Simulation summary

Crystal; Symmetry; Case; Theory; Remark; Result; experimental value
MnCr2O4; I41md, no. 109; neutral manganese-on-chromium antisite defect, 28-atom cell, from the pure elements; PBEsol; -; E_form 1.0 eV; -
MgSiO3; C2/m, no. 12; substitutional gallium impurity at the magnesium site, 1 in 6; PBE; -; "lattice parameter a 11.10 Å; cell length b 2.840 Å; cell length c 6.383 Å; average distance from the dopant site to its 6 nearest neighbors 2.254 Å; lattice volume change on a per-atom basis 2.906 %"; -
BiSbSeTe2; -; neutral selenium vacancy defect (next to 1 Bi and 2 Sb) in a sheet, 20-atom cell; SCAN; doubtful; IP 5.1 eV; -
CoFe; Pm-3m, no. 221; -; PBEsol; -; "DOS near E_F (about ±0.2 eV) 0.753 states/eV per atom; average electron speed at the Fermi level 3.319 10⁵ m/s; spin polarisation in the vicinity of the Fermi level -64.67 %; maximum site-projected spin moment 2.683 Bohr magnetons"; ordered moment 2.9 μB (for Fe)
Li2AgIn2; R3m; -; revTPSS; -; DOS near E_F (about ±0.4 eV) 0.217 states/eV per atom; -
W2Mo2S7Te; P3m1; As substituting for S (site 5 of 7), 1 in 21; rVV10; -; substitutional energy 2.0 eV; -
(110) beta-HgS surface; F-43m, no. 216; 16.7 Å film; HSE06; -; calculated minimum direct band gap 1.040 eV; HgS (F-43m): optical gap 0.54 eV (film, absorption edge from transmission and reflection)
(100) SnGe surface; Pmm2, no. 25; 11.0 Å film, hydrogen-capped; PBEsol; -; conduction band minimum below the vacuum level 4.0 eV; -
NiSiAs; F-43m, no. 216; substitutional gallium impurity at the silicon site, 1 in 8; optB88-vdW; -; DOS near E_F (about ±0.4 eV) 0.501 states/eV per atom; -
Al3GaO6; R3, no. 146; -; SevenNet-l3i5 (machine-learned potential); -; volume 9 Å3/atom; -
double perovskite Sr2NiMoO6; I4/m, no. 87; substitutional iron impurity at the nickel site, 1 in 4; PBEsol; doubtful; "net spin magnetisation per cell 10 Bohr magnetons; maximum site-projected spin moment 3.565 Bohr magnetons"; -
Ba2CuO3; Immm; (001) surface, 6.5 Å film; PBEsol; -; calculated bandgap energy 0.0 eV; -
Cd2Ag2AsPO8; Amm2, no. 38; -; PBEsol; -; calculated bandgap energy 0.4 eV; -
NaSr2LaTi4O12; P-42m, no. 111; neutral titanium-on-strontium antisite defect (20-fold site), 40-atom cell; PBEsol+U; -; "net spin magnetisation per cell 2 Bohr magnetons; maximum site-projected spin moment 0.663 Bohr magnetons"; -
Hf3Mo2WC3N3; P31m, no. 157; -; PBEsol; -; "DOS near E_F (about ±0.4 eV) 0.362 states/eV per atom; mixing energy relative to HfMoCN and HfWCN in the P3m1 structure -1.314 meV atom⁻¹"; -
TaNb2WC2; P3m1, no. 156; neutral tantalum vacancy defect, 24-atom cell, from the pure elements; PET-OMAD-S (machine-learned potential); -; E_form 4.8 eV; -